Computed values

1. Sc3RhCu2Ge3 (scandium rhodium copper germanide) (Amm2): r2SCAN meta-GGA volume 16.3 Å³ per atom
2. hcp lutetium, +0.75% uniaxial strain along [11-20]: r2SCAN meta-GGA volume 29.1 Å³ per atom [measured: unstrained Lu (P63/mmc): volume 29.69 Å³/atom (diffraction)]
3. intermetallic ZrMnRh2 (P4/mmm): DFT (PBEsol) volume 15.2 Å³ per atom
4. wurtzite InSb (P63mc): HSE06 hybrid DFT volume 35.0 Å³ per atom [measured: InSb (F-43m): volume 34.12 Å³/atom (diffraction)]
5. TaNb2WC4 (R-3m), R-3m order with 20% unlike pairs: MACE-MPA-0 (machine-learned potential) volume 11.1 Å³ per atom
6. Ba4SbTe2F (I4/mmm): HSE06 hybrid DFT volume 40.7 Å³ per atom
7. C16H12N8Se2 (P-1), at 1.5 GPa: HSE06+D3 volume 9.8 Å³ per atom
8. B20 CrGe (P213), +1.5% uniaxial strain along [111]: DFT (PBEsol) volume 13.1 Å³ per atom
9. NbGa (Pnma): HSE06 hybrid DFT volume 16.5 Å³ per atom
10. Bi7PS12 (Pm): HSE06+D3 volume 24.7 Å³ per atom
11. iridium monosilicide (P21/c), -1.2% biaxial strain in the (001) plane: r2SCAN meta-GGA volume 13.7 Å³ per atom [measured: unstrained IrSi (Pnma): volume 13.99 Å³/atom (diffraction)]
12. LiNCO (R3m): HSE06 hybrid DFT volume 11.0 Å³ per atom
13. nickeline (NiAs) (P63/mmc), +0.75% biaxial strain in the (0001) plane: DFT (PBEsol) volume 14.0 Å³ per atom [measured: unstrained NiAs (P63/mmc): volume 14.07 Å³/atom (diffraction)]
14. InAl4P4As (Imm2): r2SCAN meta-GGA volume 21.9 Å³ per atom
15. C16H28N2S2Zn (C2): rVV10 volume 9.2 Å³ per atom
16. TaCr2BC (Pmc21): DFT (PBEsol) volume 10.0 Å³ per atom
17. iridium trioxide (R-3c): DFT (PBEsol) volume 10.6 Å³ per atom
18. Mg2Al2Se5 (magnesium aluminum selenide) (P-3m1): PET-MAD-S 1.6+D3(BJ) (machine-learned potential) volume 22.9 Å³ per atom
19. C12H4N2Te2 (P-1): rVV10 volume 13.8 Å³ per atom
20. wolframite indium tantalate (P2/c), -2% uniaxial strain along [100]: DFT (PBEsol) volume 12.1 Å³ per atom [measured: unstrained InTaO4 (P2/c): volume 11.98 Å³/atom (diffraction)]
21. intermetallic MnZnCd2In3 (C2/m): r2SCAN meta-GGA volume 22.3 Å³ per atom
22. Zr5BSn3 (P63/mcm), -1% uniaxial strain along [1-100]: r2SCAN meta-GGA volume 20.4 Å³ per atom
23. Mg2HgZnS4 (magnesium mercury zinc sulfide) (Cm), -3% biaxial strain in the (010) plane: DFT (PBEsol) volume 21.7 Å³ per atom
24. shandite-type Ni3In2Se2: DFT (PBEsol) volume 16.6 Å³ per atom
25. intermetallic Ce2Rh3Al (R-3m): r2SCAN meta-GGA (remark: doubtful: a missing or small moment may come from starting with too little spin, or none) volume 17.9 Å³ per atom
26. inverse perovskite Sc3InN: MS2 volume 17.8 Å³ per atom [measured: volume 17.60 Å³/atom (diffraction)]
27. monoclinic aluminum niobate (C2/m): DFT (PBEsol) volume 11.8 Å³ per atom
28. Sr2Ti2Sb2OF2 (I4/mmm), +1% biaxial strain in the (001) plane: SevenNet-0 (machine-learned potential) volume 20.1 Å³ per atom
29. YNiMn (Pmma): r2SCAN meta-GGA volume 17.4 Å³ per atom
30. In3AlAs4 (indium aluminum arsenide) (P1): r2SCAN meta-GGA volume 27.0 Å³ per atom
31. intermetallic ZrMnCoSn (F-43m): DFT (PBEsol) volume 14.8 Å³ per atom
32. Cu4AlGa2BS8 (C2), -1% biaxial strain in the (001) plane: DFT (PBEsol) volume 16.8 Å³ per atom